formula  symmetry  system  method  volume [Å³ per atom]  experiment
bcc iron  -  under biaxial strain of +3% in the (111) plane  DFT (PBEsol)  11.3  unstrained Fe (Im-3m): volume = 11.76 Å³/atom (298 K, diffraction)
Fe<sub>2</sub>Pt<sub>3</sub>Ni<sub>3</sub>  No. 115  -  EAM (force field)  12.2  -
lithium hydroxide  No. 129  -  MACE-MPA-0+D3(BJ) (machine-learned potential)  8.9  volume = 9.08 Å³/atom (diffraction)
ordered RuGe<sub>0.25</sub>Si<sub>0.75</sub>  No. 146  -  MACE-MPA-0 (machine-learned potential)  13.6  -